{"formula": "Sm3InN", "sg": "Pm-3m", "xc": "r2SCAN", "pressure derivative of the highest mode frequency [cm-1/GPa]": 8.2, "Grueneisen coefficient of the highest-lying vibrational mode": 1.88, "lowest mode gamma of vibrations at 50 cm-1 or higher": 0.4, "volumetric elastic modulus [GPa]": 86}
{"formula": "AlNb2C MAX phase", "xc": "r2SCAN", "pressure derivative of the highest mode frequency [cm-1/GPa]": 3.3, "Grueneisen coefficient of the highest-lying vibrational mode": 0.96, "lowest mode gamma of vibrations at 50 cm-1 or higher": 0.96, "volumetric elastic modulus [GPa]": 183, "expt.": "bulk modulus 165 GPa (polycrystal, ultrasonic speeds of sound)"}
{"formula": "CuSr2F6", "sg": "Cmce, no. 64", "xc": "r2SCAN", "pressure derivative of the highest mode frequency [cm-1/GPa]": 5.7, "Grueneisen coefficient of the highest-lying vibrational mode": 0.81, "lowest mode gamma of vibrations at 50 cm-1 or higher": -4.9, "volumetric elastic modulus [GPa]": 72}
{"formula": "Sr2GeO4", "sg": "P2_1/c, no. 14", "xc": "r2SCAN", "pressure derivative of the highest mode frequency [cm-1/GPa]": 5.2, "Grueneisen coefficient of the highest-lying vibrational mode": 0.57, "lowest mode gamma of vibrations at 50 cm-1 or higher": 0.3, "volumetric elastic modulus [GPa]": 87}
{"formula": "Ba3Sc2WO9", "sg": "P-3m1", "xc": "r2SCAN", "pressure derivative of the highest mode frequency [cm-1/GPa]": 6.6, "Grueneisen coefficient of the highest-lying vibrational mode": 1.15, "lowest mode gamma of vibrations at 50 cm-1 or higher": -0.1, "volumetric elastic modulus [GPa]": 143}
{"formula": "CaAg2O4", "sg": "I41/a", "xc": "r2SCAN", "pressure derivative of the highest mode frequency [cm-1/GPa]": 4.3, "Grueneisen coefficient of the highest-lying vibrational mode": 0.77, "lowest mode gamma of vibrations at 50 cm-1 or higher": 0.2, "volumetric elastic modulus [GPa]": 108}
{"formula": "TiZr3Pb4O12", "sg": "I4mm, no. 107", "xc": "r2SCAN", "pressure derivative of the highest mode frequency [cm-1/GPa]": 3.2, "Grueneisen coefficient of the highest-lying vibrational mode": 0.43, "volumetric elastic modulus [GPa]": 113}
{"formula": "GaMg2CuS4", "sg": "I-42m, no. 121", "xc": "r2SCAN", "pressure derivative of the highest mode frequency [cm-1/GPa]": 9.4, "Grueneisen coefficient of the highest-lying vibrational mode": 1.75, "lowest mode gamma of vibrations at 50 cm-1 or higher": -0.4, "volumetric elastic modulus [GPa]": 70}
{"formula": "Ga6Mn5", "sg": "C2/m, no. 12", "xc": "r2SCAN", "pressure derivative of the highest mode frequency [cm-1/GPa]": 5.5, "Grueneisen coefficient of the highest-lying vibrational mode": 1.82, "lowest mode gamma of vibrations at 50 cm-1 or higher": 0.7, "volumetric elastic modulus [GPa]": 81}
{"formula": "GaPtY", "sg": "Pnma, no. 62", "xc": "r2SCAN", "pressure derivative of the highest mode frequency [cm-1/GPa]": 3.0, "Grueneisen coefficient of the highest-lying vibrational mode": 1.71, "lowest mode gamma of vibrations at 50 cm-1 or higher": 1.0, "volumetric elastic modulus [GPa]": 120}
{"formula": "η-Fe3Nb3N", "xc": "r2SCAN", "pressure derivative of the highest mode frequency [cm-1/GPa]": 3.8, "Grueneisen coefficient of the highest-lying vibrational mode": 1.44, "lowest mode gamma of vibrations at 50 cm-1 or higher": 0.8, "volumetric elastic modulus [GPa]": 216}
{"formula": "CaGa2As2", "sg": "R-3m", "xc": "r2SCAN", "pressure derivative of the highest mode frequency [cm-1/GPa]": 5.0, "Grueneisen coefficient of the highest-lying vibrational mode": 1.10, "lowest mode gamma of vibrations at 50 cm-1 or higher": 0.6, "volumetric elastic modulus [GPa]": 62}
{"formula": "AuSr2N", "sg": "Cmcm, no. 63", "xc": "r2SCAN", "pressure derivative of the highest mode frequency [cm-1/GPa]": 8.2, "Grueneisen coefficient of the highest-lying vibrational mode": 1.03, "lowest mode gamma of vibrations at 50 cm-1 or higher": -0.1, "volumetric elastic modulus [GPa]": 52}
{"formula": "MnP-type PdGe", "xc": "r2SCAN", "pressure derivative of the highest mode frequency [cm-1/GPa]": 2.6, "Grueneisen coefficient of the highest-lying vibrational mode": 1.52, "lowest mode gamma of vibrations at 50 cm-1 or higher": 1.2, "volumetric elastic modulus [GPa]": 137}
{"formula": "Y2AlSi2", "sg": "Immm", "xc": "r2SCAN", "pressure derivative of the highest mode frequency [cm-1/GPa]": 6.8, "Grueneisen coefficient of the highest-lying vibrational mode": 1.69, "lowest mode gamma of vibrations at 50 cm-1 or higher": 0.99, "volumetric elastic modulus [GPa]": 91}
{"formula": "VO(PO4)", "sg": "P4/n", "xc": "r²SCAN+rVV10", "pressure derivative of the highest mode frequency [cm-1/GPa]": -2.0, "Grueneisen coefficient of the highest-lying vibrational mode": -0.06, "lowest mode gamma of vibrations at 50 cm-1 or higher": -0.41, "volumetric elastic modulus [GPa]": 37}
{"formula": "Ni2PrB2C", "sg": "I4/mmm, no. 139", "xc": "r2SCAN", "pressure derivative of the highest mode frequency [cm-1/GPa]": 6.0, "Grueneisen coefficient of the highest-lying vibrational mode": 0.86, "lowest mode gamma of vibrations at 50 cm-1 or higher": 0.86, "volumetric elastic modulus [GPa]": 180}
{"formula": "Ti4GaC3", "sg": "P63/mmc", "xc": "r2SCAN", "pressure derivative of the highest mode frequency [cm-1/GPa]": 3.7, "Grueneisen coefficient of the highest-lying vibrational mode": 0.97, "lowest mode gamma of vibrations at 50 cm-1 or higher": 0.96, "volumetric elastic modulus [GPa]": 186}
{"formula": "B13N2", "sg": "C2/m, no. 12", "xc": "r2SCAN", "pressure derivative of the highest mode frequency [cm-1/GPa]": 3.7, "Grueneisen coefficient of the highest-lying vibrational mode": 0.71, "volumetric elastic modulus [GPa]": 245, "expt.": "B13N2 (R-3m): bulk modulus 200 GPa (300 K equation of state)"}
{"formula": "Ru6ScP4", "sg": "P-6m2, no. 187", "xc": "r2SCAN", "pressure derivative of the highest mode frequency [cm-1/GPa]": 3.1, "Grueneisen coefficient of the highest-lying vibrational mode": 1.73, "lowest mode gamma of vibrations at 50 cm-1 or higher": 1.22, "volumetric elastic modulus [GPa]": 254}
{"formula": "Sn2PO4Cl", "sg": "Ama2, no. 40", "xc": "r2SCAN", "pressure derivative of the highest mode frequency [cm-1/GPa]": 6.7, "Grueneisen coefficient of the highest-lying vibrational mode": 0.19, "lowest mode gamma of vibrations at 50 cm-1 or higher": -0.1, "volumetric elastic modulus [GPa]": 31}
{"formula": "Ga7InAs8", "sg": "F-43m, no. 216", "xc": "r2SCAN", "pressure derivative of the highest mode frequency [cm-1/GPa]": 4.7, "Grueneisen coefficient of the highest-lying vibrational mode": 1.27, "lowest mode gamma of vibrations at 50 cm-1 or higher": -1.4, "volumetric elastic modulus [GPa]": 70}
{"formula": "GaBiTeO6", "sg": "P312, no. 149", "xc": "r2SCAN", "pressure derivative of the highest mode frequency [cm-1/GPa]": 4.6, "Grueneisen coefficient of the highest-lying vibrational mode": 0.95, "lowest mode gamma of vibrations at 50 cm-1 or higher": 0.2, "volumetric elastic modulus [GPa]": 147}
{"formula": "Pd3NiSi4", "sg": "P2_1/m, no. 11", "xc": "r2SCAN", "pressure derivative of the highest mode frequency [cm-1/GPa]": 3.7, "Grueneisen coefficient of the highest-lying vibrational mode": 1.49, "lowest mode gamma of vibrations at 50 cm-1 or higher": 1.3, "volumetric elastic modulus [GPa]": 166}
{"formula": "AlIn2P3", "sg": "I-4m2, no. 119", "xc": "r2SCAN", "pressure derivative of the highest mode frequency [cm-1/GPa]": 5.4, "Grueneisen coefficient of the highest-lying vibrational mode": 0.99, "lowest mode gamma of vibrations at 50 cm-1 or higher": -1.0, "volumetric elastic modulus [GPa]": 75}
{"formula": "CoSc2Si2", "sg": "C2/m, no. 12", "xc": "r2SCAN", "pressure derivative of the highest mode frequency [cm-1/GPa]": 4.5, "Grueneisen coefficient of the highest-lying vibrational mode": 1.35, "lowest mode gamma of vibrations at 50 cm-1 or higher": 0.7, "volumetric elastic modulus [GPa]": 121}
{"formula": "In5CoTm", "sg": "P4/mmm, no. 123", "xc": "r2SCAN", "pressure derivative of the highest mode frequency [cm-1/GPa]": 5.5, "Grueneisen coefficient of the highest-lying vibrational mode": 2.18, "lowest mode gamma of vibrations at 50 cm-1 or higher": 1.3, "volumetric elastic modulus [GPa]": 79}
{"formula": "LiTiSi2O6", "sg": "C2/c", "xc": "r²SCAN+U", "pressure derivative of the highest mode frequency [cm-1/GPa]": 4.0, "Grueneisen coefficient of the highest-lying vibrational mode": 0.44, "volumetric elastic modulus [GPa]": 120}
{"formula": "TaSe4", "sg": "P4/mcc, no. 124", "xc": "r2SCAN", "pressure derivative of the highest mode frequency [cm-1/GPa]": 3.0, "Grueneisen coefficient of the highest-lying vibrational mode": 0.75, "lowest mode gamma of vibrations at 50 cm-1 or higher": 0.3, "volumetric elastic modulus [GPa]": 56}
{"formula": "In11Sr3", "sg": "Immm, no. 71", "xc": "r2SCAN", "pressure derivative of the highest mode frequency [cm-1/GPa]": 6.4, "Grueneisen coefficient of the highest-lying vibrational mode": 1.60, "lowest mode gamma of vibrations at 50 cm-1 or higher": 1.3, "volumetric elastic modulus [GPa]": 40}
{"formula": "D019 Ir3W", "xc": "r2SCAN", "pressure derivative of the highest mode frequency [cm-1/GPa]": 1.4, "Grueneisen coefficient of the highest-lying vibrational mode": 2.67, "lowest mode gamma of vibrations at 50 cm-1 or higher": 1.6, "volumetric elastic modulus [GPa]": 380}
{"formula": "SrTe3O8", "sg": "P4_2/m, no. 84", "xc": "r2SCAN", "pressure derivative of the highest mode frequency [cm-1/GPa]": 6.2, "Grueneisen coefficient of the highest-lying vibrational mode": 0.80, "lowest mode gamma of vibrations at 50 cm-1 or higher": 0.09, "volumetric elastic modulus [GPa]": 94}